- CdZn3O4 [P3m1], neutral Zn vacancy (site 1 of 3), 32-atom cell, from the pure elements: MACE-MPA-0+D3(BJ) (machine-learned potential) E_form 4.67 eV
- trigonal CoPtCu [P3m1, trigonal]: MACE-MPA-0 (machine-learned potential) atomic volume 13.2 A^3/atom
- tetragonal ordered Na0.5Li0.5Ba0.75Sr0.25H3 [P-4m2, tetragonal]: PBE formation energy referenced to the Fm-3m phases of NaLiBa2H6 and NaLiSr2H6 3.010 meV/atom
- hexagonal-diamond Ge: RPBE atomic volume 24.8 A^3/atom; vs experiment: Ge (Fd-3m): volume = 22.64 Å³/atom (298 K, diffraction)
- Au2InSnBi2 [R3m]: PBEsol formation energy per atom -0.09 eV/atom
- monoclinic ordered PtS0.5Se1.5 [P2/m, monoclinic], atomically thin sheet, 2 monolayers: rev-vdW-DF2 E_vac − E_VBM 5.25 eV
- trigonal CaZrO3 [P3m1, trigonal], substitutional Sc on the Zr site (ScZr), +2% biaxial strain in the (0001) plane (indexed on the ordered cell), 1 in 6: PBE total spin magnetic moment of the cell 1 μ_B, largest single-site spin moment (m_max) 0.102 μ_B
- tetragonal C3Si [P-4m2, tetragonal], neutral Si-on-C antisite (SiC) (next to 2 C and 2 Si), (001) biaxial strain ε = +1%, 32-atom cell, Si-rich limit: SevenNet-0 (machine-learned potential) E_form 1.65 eV
- orthorhombic HfO2 [Pca21, orthorhombic], (100) surface, t_film = 10.4 Å: vdW-DF-cx (remark: doubtful: it includes the strain energy of another functional's geometry) surface energy per unit area 1.83 J/m²
- hexagonal Nb3VN4 [P-6m2, hexagonal]: MACE-MPA-0 (machine-learned potential) formation energy per atom -1.00 eV/atom
- monoclinic ordered PtS0.25Se1.75 [Pm, monoclinic]: rev-vdW-DF2 formation energy per atom -0.39 eV/atom
- hexagonal TaSiC2 [P63mc, hexagonal], (10-10) surface, t_film = 5.6 Å: PBE mean NN distance 1.893 angstrom, z_max − z_min of the slab's atomic positions 5.130 angstrom, closest atom–atom distance 1.823 angstrom
- orthorhombic NiSi [Pnma, orthorhombic], (001) surface, t_film = 8.4 Å: PBEsol density of states within about 0.2 eV of the Fermi energy 0.528 states/eV per atom
- hexagonal TiCrP [P-62m, hexagonal], (10-10) surface, t_film = 11.1 Å: PBE (remark: doubtful) density of states within about 0.2 eV of the Fermi energy 0.815 states/eV per atom
- orthorhombic MnFe6Co [Amm2, orthorhombic], neutral Co-on-Fe antisite (CoFe) (site 4 of 4), 32-site supercell: r2SCAN density of states within about 0.4 eV of the Fermi energy 0.734 states/eV per atom, spin polarization near E_F -0.05 %, total spin magnetic moment of the cell 74.99 μ_B, largest single-site spin moment (m_max) 2.712 μ_B
- hexagonal Na6ZnSe4 [P63mc, hexagonal]: r²SCAN+D3(BJ) (remark: doubtful: it includes the strain energy of another functional's geometry) formation energy per atom -1.22 eV/atom
- rhombohedral ordered LiTa0.5Nb0.5O3 [R3, rhombohedral]: HSE06@PBE theoretical bandgap energy 5.44 eV
- trigonal ScGe2SbTe5 [P3m1, trigonal], neutral Ge vacancy defect (VGe) (site 2 of 2), 36-atom cell, μ_i = μ_i(pure element): MACE-MPA-0 (machine-learned potential) (remark: doubtful: it includes the strain energy of another functional's geometry) E_form -0.25 eV
- Al2AsSb [R3m]: PBEsol conduction-band effective mass 0.08 m₀
- orthorhombic FePtPdNi [Pmmm, orthorhombic], substitutional Al on the Pt site (AlPt), 12.5% Al substitution: PBEsol density of states within about 0.4 eV of the Fermi energy 0.965 states/eV per atom, spin polarization near E_F -56.57 %, total spin magnetic moment of the cell 34.96 μ_B, largest single-site spin moment (m_max) 3.092 μ_B
- rhombohedral Pb3Sn2S4Se [R3m, rhombohedral], (11-20) surface, t_film = 4.2 Å: PBE surface energy per unit area 0.13 J/m²
- PdInSn [P3m1], (11-20) surface, 3.4 Å film: revPBE (remark: doubtful: it includes the strain energy of another functional's geometry) surface energy per unit area 0.57 J/m²
- rock-salt HfN [Fm-3m], (001) surface, 6.7 Å film: PBE (remark: doubtful: it includes the strain energy of another functional's geometry) surface energy per unit area 1.46 J/m²
- rhombohedral CoAg [R-3m, rhombohedral], (11-20) surface, t_film = 8.0 Å: PBEsol work function 4.29 eV